{"formula": "La₃SnS₆", "sg": "Cmc2₁", "xc": "r2SCAN+rVV10", "E_f [eV per atom]": -2.0}
{"formula": "CaHoNi₂As₂", "sg": "P6₃/mmc", "xc": "DFT (r2SCAN)", "E_f [eV per atom]": -1.1}
{"formula": "Ba₂SeO₅", "sg": "I4mm", "xc": "DFT (r2SCAN)", "E_f [eV per atom]": -2.1}
{"formula": "CaMgTe2", "sg": "R-3m", "xc": "r2SCANh", "E_f [eV per atom]": -1.5}
{"formula": "ScGaO3", "sg": "C2/m", "xc": "DFT (r2SCAN)", "E_f [eV per atom]": -3.0}
{"formula": "Sc₂Fe₃Ir", "sg": "P6₃/mmc", "xc": "DFT (r2SCAN)", "E_f [eV per atom]": -0.4}
{"formula": "Sc₄Cr₂O₉", "sg": "P3̄c1", "xc": "r2SCAN+U", "E_f [eV per atom]": -3.4}
{"formula": "TiP₂", "sg": "Pnma", "xc": "DFT (r2SCAN)", "E_f [eV per atom]": -0.9}
{"formula": "wurtzite CdTe", "sg": "P6₃mc", "xc": "r2SCAN+rVV10", "E_f [eV per atom]": -0.5, "measured": "CdTe (F-43m): formation enthalpy = -24.3 kcal/mol, or -0.5269 eV/atom (298 K)"}
{"formula": "C15 HfCo₂", "xc": "DFT (r2SCAN)", "E_f [eV per atom]": -0.3, "measured": "formation enthalpy = -118.2 kJ/mol, or -0.4084 eV/atom (298 K, direct synthesis calorimetry)"}
{"formula": "ZnMoN₂", "sg": "P6₃mc", "xc": "r2SCANh", "E_f [eV per atom]": -0.4}
{"formula": "SrP", "sg": "P6̄2m", "xc": "LAK", "E_f [eV per atom]": -1.2}
{"formula": "HfAu₃", "sg": "Pmmn", "xc": "DFT (r2SCAN)", "E_f [eV per atom]": -0.5}
{"formula": "FeSb₂", "sg": "Pnnm", "case": "no spin", "xc": "DFT (r2SCAN)", "E_f [eV per atom]": 0.1, "measured": "FeSb2 (Pnnm): formation enthalpy = -15.1 kJ/mol (298 K)"}
{"formula": "Sr₂P₂Se₆", "sg": "P2₁/c", "xc": "DFT (r2SCAN)", "E_f [eV per atom]": -1.1}
{"formula": "urea (CH₄ON₂)", "xc": "r2SCAN+rVV10", "E_f [eV per atom]": -0.6, "measured": "formation enthalpy = -333.4 kJ/mol (298.15 K, oxygen-bomb combustion calorimetry)"}
{"formula": "La₃PN₅", "sg": "I4/mcm", "xc": "r2SCAN+rVV10", "E_f [eV per atom]": -1.5}
{"formula": "BaMo₂TeO₉", "sg": "P2₁", "xc": "DFT (r2SCAN)", "E_f [eV per atom]": -2.2}
{"formula": "Ba₂Ir₃O₈", "sg": "C2/m", "xc": "DFT (r2SCAN)", "E_f [eV per atom]": -1.6}
{"formula": "Mg₇Pt₂Au₂", "sg": "Imm2", "xc": "DFT (r2SCAN)", "E_f [eV per atom]": -0.6}
{"formula": "spinel HgAl₂S₄", "xc": "DFT (r2SCAN)", "E_f [eV per atom]": -1.0}
{"formula": "ScTi2N2", "sg": "Immm", "xc": "DFT (r2SCAN)", "E_f [eV per atom]": -1.7}
{"formula": "Mg3HgTe4", "sg": "P-43m", "xc": "DFT (r2SCAN)", "E_f [eV per atom]": -0.8}
{"formula": "Sc₁₂Co₆Ga", "sg": "Im3̄", "xc": "DFT (r2SCAN)", "E_f [eV per atom]": -0.2}
{"formula": "MgVO3", "sg": "Cmcm", "xc": "hybrid DFT (HSE06)", "E_f [eV per atom]": -2.8}
{"formula": "Y₂NiSn₆", "sg": "Amm2", "xc": "DFT (r2SCAN)", "E_f [eV per atom]": -0.5}
{"formula": "La₃InO₆", "sg": "Cmc2₁", "xc": "hybrid DFT (HSE06)", "E_f [eV per atom]": -3.0}
{"formula": "SiAsSe₃", "sg": "R3̄", "xc": "r2SCAN+rVV10", "E_f [eV per atom]": -0.3}
{"formula": "LaGaTe₂", "sg": "R3̄m", "xc": "r2SCAN+rVV10", "E_f [eV per atom]": -1.1}
{"formula": "L12 ScAl₃", "sg": "Pm3̄m", "xc": "DFT (r2SCAN)", "E_f [eV per atom]": -0.5, "measured": "formation enthalpy = -174 kJ/mol (L12 ordered cubic, 300 K)"}
{"formula": "breyite (CaSiO₃)", "xc": "DFT (r2SCAN)", "E_f [eV per atom]": -3.3, "measured": "formation enthalpy = -1630 kJ/mol, or -3.379 eV/atom (wollastonite, 298 K, derived from reaction equilibria, phase equilibrium experiments)"}
{"formula": "Mn3(SeO3)4", "sg": "P-1", "xc": "r2SCAN+U+rVV10", "E_f [eV per atom]": -1.3}